First-principles data

HSE06+D3(BJ) predicts that a Ge-for-W substitution in 2H-WSe$_2$ (1 in 18) has a calculated gap between filled and empty levels of 0.455 eV, a net spin moment of the cell of 2 μB and a largest spin moment on one atom of 0.204 μB.
DFT-LDA predicts that Ni$_3$Zn$_3$Ga [No. 166] has a density of states within about 0.4 eV of the Fermi level of 0.444 states/eV per atom.
SevenNet-l3i5 (machine-learned potential) predicts that Nb$_3$W$_5$Mo$_8$ [No. 65] has a shear modulus (Hill average) of 57.10 GPa, a Young's modulus (Hill average) of 159.2 GPa and a Poisson's ratio (Hill average) of 0.394.
BEEF-vdW predicts that the (0001) surface of Fe3As [P63/mmc] (4.2 Å film) has a density of states within about 0.2 eV of the Fermi level of 1.229 states/eV per atom, a spin polarisation near the Fermi level of -35.78 % and a largest spin moment on one atom of 2.535 μB.
DFT (PBEsol) gives a neutral Al-on-Zn antisite defect (site 2 of 3) in ScZn$_3$AlO$_6$ [No. 160] (33-atom cell, from the pure elements) a formation energy of -2.18 eV.
DFT (r2SCAN) predicts that neutral O at an interstitial site in MgPt$_5$Ag$_2$ [No. 12] (32-atom cell) has a density of states within about 0.4 eV of the Fermi level of 0.610 states/eV per atom.
DFT-LDA gives a neutral Sb-on-Te antisite defect in Sb$_3$Te$_2$ [No. 166] (65-atom cell, Te-rich) (remark: doubtful: it includes the strain energy of another functional's geometry) a formation energy of 0.70 eV.
optB88-vdW gives a Se-for-S substitution (site 3 of 3) in Pt$_2$S$_3$ [No. 12] (1 in 18) a density of states within about 0.4 eV of the Fermi level of 0.246 states/eV per atom.
In experiments on undoped MgSiO3 (enstatite, Pbca), the band gap is 8.8 eV (300 K, normal-incidence specular reflectance). DD-r2SCANH predicts that Se substituting for Si in MgSiO3 post-perovskite [Cmcm] (25% Se) has a calculated widest gap near the Fermi level of 4.441 eV and a calculated gap between filled and empty levels of 4.441 eV.
hybrid DFT (HSE06) predicts that the BaZnCl$_4$(001) surface [No. 60] (3.4 Å film) has an electron affinity of 2.38 eV.
DFT (PBEsol) gives a (10$\bar{1}$0)-oriented film of Y$_3$RhGa$_3$Sn$_2$ (about 12 Å thick (on the ordered crystal's own axes), with Si for the outermost Sn) a mean distance to the nearest neighbour of 2.689 Å, a height between the outermost atoms of 10.56 Å and a distance from a replaced site to the nearest atom of the rest of the film of 2.568 Å.
HSE12 gives the (100) surface of CsHg2InSe4 [I222] (13.7 Å film) a calculated smallest direct gap of 2.992 eV.
DFT-LDA gives ScNb2B6 [P-31m] a density of states within about 0.4 eV of the Fermi level of 0.230 states/eV per atom.
DFT (PBEsol) predicts that MgZr3 [R-3m] (remark: without LO-TO splitting) has a highest zone-center phonon of 238 cm-1.
Experimentally, RbUO3 (Pm-3m) has an ordered moment of 0.2 μB (for U, low-temperature neutron powder diffraction). BEEF-vdW gives RbUO$_3$ [No. 221] a largest spin moment on one atom of 1.068 μB.
MS-PBEl gives the (001) surface of YbAuIn2 [Cmcm] (3.8 Å film) (remark: doubtful: it includes the strain energy of another functional's geometry) a surface energy of 0.96 J/m2.
DFT (PBEsol) gives WCo$_2$Al [No. 123] (remark: without LO-TO splitting) a highest zone-center phonon of 359 cm-1.
DFT (PBEsol) gives the Pt$_2$Pd(110) surface [No. 139] (7.8 Å film) a work function of 5.55 eV.
MACE-MPA-0 (machine-learned potential) gives a neutral Sb interstitial in Hf2ZrNi4Sb4 [I-42m] (33-atom cell, from the pure elements) a formation energy of 0.65 eV.
hybrid DFT (HSE06) predicts that a Li-for-Cu substitution in NiCu$_2$Al$_3$ [No. 123] (1 in 8) has a substitution energy of 0.13 eV.
Experimentally, Na3Ca2BiO6 (Fddd) has a volume of 13.41 Å³/atom (294 K, diffraction). DFT (PBEsol) gives Na$_3$Ca$_2$BiO$_6$ [No. 70] a volume of 13.4 Å³/atom.
HSEsol predicts that a neutral vacancy on the Al sublattice in Fe$_4$AlSi$_3$ [No. 123] (32-atom cell) has a density of states within about 0.4 eV of the Fermi level of 0.254 states/eV per atom.
hybrid DFT (HSE06) gives MgV$_2$O$_2$F$_6$ [No. 5] (remark: doubtful) a calculated widest gap near the Fermi level of 3.127 eV.
hybrid DFT (HSE06) predicts that MgSc$_2$CSn [No. 10] has a density of states within about 0.4 eV of the Fermi level of 0.094 states/eV per atom.
DFT (r2SCAN) predicts that neutral O at an interstitial site in MnNi$_{14}$Sn [No. 123] (32-atom cell, from the pure elements) (remark: doubtful) has a formation energy of 0.66 eV.
DFT (PBEsol) gives the L12 Cu$_3$Zn(111) surface (4.2 Å film) (remark: doubtful) a work function of 4.64 eV.
DFT-LDA predicts that MnGaAlO$_4$ [No. 63] (remark: not the ground state) has a calculated gap between filled and empty levels of 0.105 eV.
DFT (r2SCAN) gives a Pb-for-Sb substitution in Ti$_5$CuSb$_3$ [No. 193] (1 in 12) a density of states within about 0.4 eV of the Fermi level of 0.700 states/eV per atom.
DFT (PBEsol) predicts that Ti$_2$VC$_2$ [No. 12] has a calculated band gap of 0.00 eV.
DFT (PBEsol) gives the (100) surface of Zr4TiIn3 [I4/mmm] (4.3 Å film) a surface energy of 1.53 J/m2.
SOGGA gives RhPtCu$_2$ [No. 160] (remark: doubtful: it includes the strain energy of another functional's geometry) a formation energy of 0.00 eV/atom.
PET-MAD-S 1.6 (machine-learned potential) predicts that the (100) surface of In2W3O12 [Pbcn] (13.5 Å film) has a surface energy of 0.38 J/m2.